Calculated properties

Si2N2O (space group Cmc2_1), under biaxial strain of -4.5% in the (010) plane by PBE0@PBE => calculated smallest direct gap 8.028 eV
MgZnO2 (space group P4/mmm), -2.25% biaxial strain in the (100) plane by GW (G₀W₀@PBE) => calculated smallest direct gap 4.342 eV [lab value: MgZnO2 (alloy, P63mc): band gap 4.5 eV (film)]
VTaO5 (space group C2/m) by HSE03 => calculated smallest direct gap 2.642 eV
Ge3SiO8 (space group C2), under biaxial strain of +1% in the (001) plane by HSE06@PBE => calculated smallest direct gap 5.754 eV
RbAu3Se2 (space group P-3m1), +3.6% biaxial strain in the (0001) plane, other dimensions held by GLLB-SC => calculated smallest direct gap 3.671 eV
MgSnO2 (space group P4mm), P = 4 GPa by PBE0@PBE => calculated smallest direct gap 3.422 eV
TiHfPbSrO6 (space group Pmm2), -1.2% [100] uniaxial strain by r2SCAN meta-GGA => calculated smallest direct gap 3.346 eV
LiNa5F6 (space group P-3m1) by GGA-PBE => calculated smallest direct gap 6.190 eV
Sn2ZrHfS8 (space group C2/m), -0.5% [010] uniaxial strain by HSE06@PBE => calculated smallest direct gap 1.218 eV
Ta3SbS10 (space group Pm) by HSE06@PBE (remark: doubtful: the step to a band edge, which was taken from another method's bands, may not hold here) => calculated smallest direct gap 0.954 eV
SnNi2Sc2Te (space group R3m), P = 9 GPa by GW (G₀W₀@PBE) => calculated smallest direct gap 1.214 eV
w-AlN, lattice parameters set to GaN values by PBE0 => calculated smallest direct gap 5.799 eV [lab value: unstrained AlN (2H, P63mc): band gap 6.2 eV (direct)]
RbAsF6 (space group R-3) by PBE+D3 (remark: doubtful: this method may have relaxed the cell to another structure than the given one) => calculated smallest direct gap 4.511 eV
SnSSe (space group P-3m1), under biaxial strain of -2.4% in the (0001) plane by PBE0@PBE => calculated smallest direct gap 2.512 eV
Ge4Te3Se (space group R3m) by HSE06 hybrid DFT => calculated smallest direct gap 0.328 eV
PtLi2F6 (space group P4_2/mnm), under biaxial strain of +3% in the (001) plane by HSE06@PBE => calculated smallest direct gap 4.679 eV
Al5GaP3As3 (space group Cm) by PBE0@PBE => calculated smallest direct gap 2.906 eV
BaHg2Si2S7 (space group Pc), on the lattice of BaHg2Si2Se7 by PW91 => calculated smallest direct gap 1.811 eV
LiKTe (space group P4/nmm), under biaxial strain of +1.5% in the (001) plane by GW (G₀W₀@PBE) => calculated smallest direct gap 3.907 eV
KGe2Br5 (space group I4/mcm) by HSE06@PBE => calculated smallest direct gap 3.056 eV
CdCl2 (space group R-3m), under biaxial strain of +2% in the (0001) plane by PW91 => calculated smallest direct gap 3.369 eV [lab value: unstrained CdCl2 (R-3m): band gap 6.4 eV (single crystal, near-normal-incidence reflectance)]
TiGeO4 (space group Cmmm), on the lattice of ZrGeO4 by GGA-PBE => calculated smallest direct gap 0.962 eV
Sc2O3 (space group Pbcn) by HSE06+D3(BJ)-ATM => calculated smallest direct gap 5.512 eV [lab value: Sc2O3 (cubic, Ia-3): band gap 6.0 eV]
ZrO2 (space group P4_2/nmc) by vdW-DF-cx => calculated smallest direct gap 4.095 eV [lab value: ZrO2 (tetragonal, P42/nmc): smallest direct gap 5.87 eV (film, nanostructure, 5 nm layers in Al2O3 nanolaminate, Al2O3 absorption subtracted, optical transmission and reflection)]
In3Al2As4Sb (space group Cm) by HSE06 hybrid DFT => calculated smallest direct gap 1.078 eV
Sn3S5Se (space group Cm), +2.25% shear strain between [100] and [010] by PBE+D3(BJ) (remark: doubtful: the k-points may have missed a band edge, or a crossing of bands) => calculated smallest direct gap 1.148 eV
rock-salt SrSe (space group Fm-3m) by HSE06@PBE => calculated smallest direct gap 3.713 eV [lab value: smallest direct gap 4.47 eV (single crystal, optical spectra)]
ScGe2SbTe5 (space group P3m1) by r2SCANh => calculated smallest direct gap 0.740 eV
AlCl3 (space group C2/m), under biaxial strain of -0.75% in the (001) plane by GGA-PBEsol => calculated smallest direct gap 5.122 eV
Ca2SnGeF8 (space group P4mm), at 4 GPa by GW (G₀W₀@PBEsol) => calculated smallest direct gap 5.543 eV
InAlPSb (space group Pmm2), +0.75% uniaxial strain along [100] by HSE06@PBE => calculated smallest direct gap 0.911 eV
Cs3KBrICl2 (space group P4/mmm), +3% shear, axes [001] and [100] by HSE06@PBE => calculated smallest direct gap 5.118 eV